Simulation summary

When Ti2Ni2AlP [R3m] is calculated with r2SCANh, the calculated VBM–CBM gap is 0.88 eV.
We ran HSE06 on ordered HfS0.5Se1.5 [P3m1] and found that its calculated VBM–CBM gap is 0.95 eV. In the lab, HfS0.5Se1.5 (alloy, P-3m1) shows a band gap of 1.35 eV (300 K, optical absorption edge).
We ran PBE on Mn6AgZnN2 [P4/mmm] (+3% uniaxial strain along [110]) and found that its calculated VBM–CBM gap is 0.00 eV.
When YAlN2 [R3m] (at 1.5 GPa) is calculated with PBE, the calculated VBM–CBM gap is 1.92 eV.
We ran HSE06@PBE on Li8HfO6 [R-3] (at 3 GPa) and found that its calculated VBM–CBM gap is 7.39 eV.
We ran revPBE on Mn2BiCl [P3m1] (at 1.5 GPa) (remark: doubtful: the gap is so narrow that the bands may be crossed or inverted) and found that its calculated VBM–CBM gap is 0.13 eV.
When Cd3Ga2O6 [R3m] is calculated with LAK (remark: doubtful: the gap is so narrow that the bands may be crossed or inverted), the calculated VBM–CBM gap is 0.10 eV.
We ran r2SCAN on RuPdNi2Ge4 [Pm] and found that its calculated VBM–CBM gap is 0.00 eV.